Crystal & Symmetry & System & experimental value & Functional & Remark & Result \\
\hline
MoNiSi2 & Cm & - & - & r2SCAN meta-GGA & - & density of states within about 0.2 eV of the Fermi level 0.489 states/eV per atom; mean Fermi velocity 2.970 10⁵ m/s; Drude plasma energy (mean over directions) 3.178 eV; resistivity times mean free path, ρλ (mean over directions) 17.54 10⁻¹⁶ Ω m² \\
Ag3Te2 & P4mm & - & - & SevenNet-0 (machine-learned potential) & - & shear modulus (Hill average) 6.16 GPa; Young's modulus (Hill average) 17.63 GPa; elastic constant C11 56.63 GPa; elastic constant C12 33.49 GPa; elastic constant C13 37.12 GPa; elastic constant C33 60.31 GPa \\
BaPt$_{4}$Ga & F$\bar{4}$3m & - & - & optB86b-vdW & - & volume 19.3 Å³ per atom \\
ScSnIO$_{6}$ & P312 & biaxially strained by -1.2% in the (0001) plane & - & DFT (PBEsol) & doubtful & static dielectric constant 31.6 \\
InSb-IV & Cmcm & +1.2% uniaxial strain along [001] & unstrained InSb (F-43m): highest zone-centre phonon 179.5 cm⁻¹ (300 K, THz-TDS and far-FTIR reflectivity) & r2SCAN meta-GGA & without LO-TO splitting & highest zone-center phonon 156 cm⁻¹ \\
CaFI & P4/nmm & - & - & DFT (PBEsol) & - & formation energy -2.92 eV per atom \\
SnZnSe$_{2}$ & R3m & - & - & rev-vdW-DF2 & - & bulk modulus 26 GPa \\
bct In & - & - & volume 26.02 Å³/atom (diffraction) & DFT (PBEsol) & - & volume 25.6 Å³ per atom \\
TaWGe$_{2}$Si$_{2}$ & Cmmm & - & - & HISS & - & calculated band gap 0.00 eV \\
HfZrS$_{2}$Te$_{2}$ & P$\bar{3}$m1 & - & - & rVV10 & - & density 6.074 g/cm³; mean distance to the nearest neighbour 2.755 Å; lattice constant a 3.827 Å; lattice constant c 12.70 Å; mean distance from the Zr site to its 6 nearest neighbours 2.621 Å \\
wolframite InTaO4 & P2/c & +2.25% shear strain between [100] and [010] & - & MS0 & - & energy relative to the unstrained cell 1.297 meV/atom; shear stress 1.544 GPa \\
B4N2PAs & P3m1 & at 3 GPa & - & TM & - & density of states within about 0.2 eV of the Fermi level 0.090 states/eV per atom \\